According to hybrid DFT (HSE06), Al3 Ga3 In1 P4 Sb3 (space group Cm, monoclinic) (-1.5% biaxial strain parallel to (001)) has a lattice constant a of 13.48 Å, a lattice constant b of 4.038 Å, a lattice constant c of 12.42 Å, a density of 4.414 g/cm³, a mean distance to the nearest neighbour of 2.433 Å and a shortest distance from Ga to its first shell of neighbours of 2.358 Å.

At the hybrid DFT (HSE06) level, Ga1 Ge1 Ru2 (space group Fm-3m, cubic) shows a volume of 13.3 Å³ per atom.

According to SevenNet-0 (machine-learned potential), Ag1 Cu2 Sn4 (space group R-3m, rhombohedral) has a formation energy of -0.01 eV per atom.

At the DFT (r2SCAN) level, Pt1 Ta1 (space group P4/nmm, tetragonal) (-1.5% biaxial strain parallel to (100)) shows a lowest optical phonon at the zone centre (negative if imaginary) of 113.3 cm⁻¹.

According to r2SCAN+D3(BJ), Ba1 Ca2 O2 Sr1 Te2 (space group P3m1, trigonal) (remark: without LO-TO splitting) has a highest zone-center phonon of 557 cm⁻¹.

According to DFT-PBEsol, Na1 Rb1 S1 (space group P4/nmm, tetragonal) has a formation energy of -1.09 eV per atom.

At the hybrid DFT (HSE06) level, ordered RhCd0.5Hg1.5 (space group Cmmm, orthorhombic) (under uniaxial strain of -1.5% in the [010] direction) shows a theoretical band gap of 0.00 eV.

According to HSE12s, Co1 Ge1 Ni1 Zn1 (space group I-4m2, tetragonal) has a theoretical band gap of 0.00 eV.

According to DFT-PBEsol, Be1 S5 Se3 Zn7 (space group P3m1, trigonal) has an electron effective mass of 0.16 electron masses.

According to PET-OMAD-S (machine-learned potential), Cl6 Cs1 Na1 Sr2 (space group R3, rhombohedral) has a bulk modulus of 21 GPa.

According to DFT-PBEsol, Ag2 Al1 As1 S4 (space group P1, triclinic) has a hole mass (harmonic mean over directions) of 0.974 m_e, a shear modulus (Hill average) of 14.94 GPa, a Young's modulus (Hill average) of 40.43 GPa, a Poisson's ratio (Hill average) of 0.353 and a longitudinal speed of sound in a polycrystal of 3.852 km/s.

According to DFT (r2SCAN), Ga4 Ge3 P4 Si1 (space group Cm, monoclinic) has a formation energy of -0.30 eV per atom.

At the DFT (LDA) level, Al2 As2 In1 N1 (space group Cm, monoclinic) (external pressure of 12 GPa) shows a density of states within about 0.2 eV of the Fermi level of 0.091 states/eV per atom.

According to DFT-PBEsol, Al2 Ga2 In1 N5 (space group Cm, monoclinic) has a static dielectric constant of 10.3.

According to vdW-DF-cx, Ge6 S1 Se1 Te4 (space group P3m1, trigonal) has a theoretical band gap of 0.50 eV.

According to r2SCAN+rVV10, zirconium ditelluride (ZrTe2) (space group R-3m, rhombohedral) (+1% biaxial strain parallel to (0001)) has a density of states within about 0.2 eV of the Fermi level of 0.185 states/eV per atom, a mean Fermi velocity of 3.912 10⁵ m/s, an energy relative to the unstrained cell of 1.727 meV/atom and a mean in-plane stress, positive in tension of 0.863 GPa.

According to DFT-PBEsol, nickel diantimonide (NiSb2) (space group Fm-3m, cubic) (at the lattice parameters of PtSb2) has a lowest optical phonon at the zone centre (negative if imaginary) of 87.55 cm⁻¹.

At the B1WC level, Ga1 La1 Se2 (space group P2_1, monoclinic) (+2% biaxial strain parallel to (001)) shows a theoretical band gap of 1.29 eV.

According to hybrid DFT (HSE06), Al1 As3 Ga3 Sb1 (space group R3m, rhombohedral) has a volume of 24.4 Å³ per atom.

According to DFT-PBEsol, Bi1 In1 O7 Y2 (space group Ama2, orthorhombic) has a bulk modulus of 152 GPa.

At the AM05 level, Li3 Te2 (space group P4mm, tetragonal) shows a volume of 24.1 Å³ per atom.

At the rVV10 level, S4 Se6 Ti2 V3 (space group P3m1, trigonal) (at the lattice parameters of Ti2Sn3S4Se6) shows a mean distance to the nearest neighbour of 2.551 Å and a mean distance from the V site to its 6 nearest neighbours of 2.561 Å.

According to PET-MAD-S 1.6 (machine-learned potential), CsInS2 (space group R-3m) has a shear modulus (Hill average) of 20.71 GPa, a Young's modulus (Hill average) of 54.18 GPa, an elastic constant C11 of 73.08 GPa, an elastic constant C12 of 39.63 GPa, an elastic constant C13 of 25.82 GPa and an elastic constant C33 of 95.46 GPa.

According to r2SCAN+D3(BJ)-ATM, barium zirconate (BaZrO3) (space group I4/mcm, tetragonal) ([110], [001] shear strain component = +1.5%) (remark: without LO-TO splitting) has a highest zone-center phonon of 805 cm⁻¹. In experiments on unstrained BaZrO3 (cubic perovskite, Pm-3m), the highest zone-centre phonon is 516 cm⁻¹ (single crystal, infrared reflectivity with Kramers-Kronig analysis).

At the HISS+SOC level, C1 N2 Nb1 Ti2 (space group Amm2, orthorhombic) shows a theoretical band gap of 0.00 eV.

According to BEEF-vdW, Al2 Ba1 Te4 (space group I422, tetragonal) has a formation energy of -0.91 eV per atom.

At the DFT (LDA) level, BeZnSTe (space group R3m) (+0.8% uniaxial strain along [0001]) shows a theoretical smallest direct gap of 0.958 eV.

According to MGGAC, SbInS3 (space group P21/m) has a hole mass (harmonic mean over directions) of 0.682 m_e.

According to DFT (r2SCAN), Ge3Sn6C (space group R3m) (at 1.5 GPa) has a lattice constant a of 4.209 Å, a lattice constant c of 52.39 Å, a density of 5.839 g/cm³, a mean distance to the nearest neighbour of 2.487 Å, a shortest distance from C to its first shell of neighbours of 2.177 Å and a longest distance from C to its first shell of neighbours of 2.177 Å.

According to MACE-MPA-0 (machine-learned potential), Cu1 Eu1 Ir1 Zn1 (space group R3m, rhombohedral) (remark: without LO-TO splitting) has a highest zone-center phonon of 224 cm⁻¹.

According to DFT (r2SCAN), Al1 As2 In3 Sb2 (space group C2, monoclinic) (remark: without LO-TO splitting) has a highest zone-center phonon of 331 cm⁻¹.

According to TPSS, wurtzite BeS (space group P63mc) (at 4 GPa) has a theoretical smallest direct gap of 5.400 eV.